DFT results

BaCaPd4Sb4 (I4/mmm) by DFT (PBEsol) → V/N 23.6 Å^3/atom
wurtzite indium arsenide by PET-OMat-S (machine-learned potential) → V/N 29.7 Å^3/atom; vs experiment: InAs (F-43m): volume 27.79 Å³/atom (diffraction)
Mg<sub>2</sub>PBr (#160) by vdW-DF-cx → V/N 27.9 Å^3/atom
Li2PtOsO6 (R-3), -2% biaxial strain in the (0001) plane by DFT (PBE) → V/N 10.0 Å^3/atom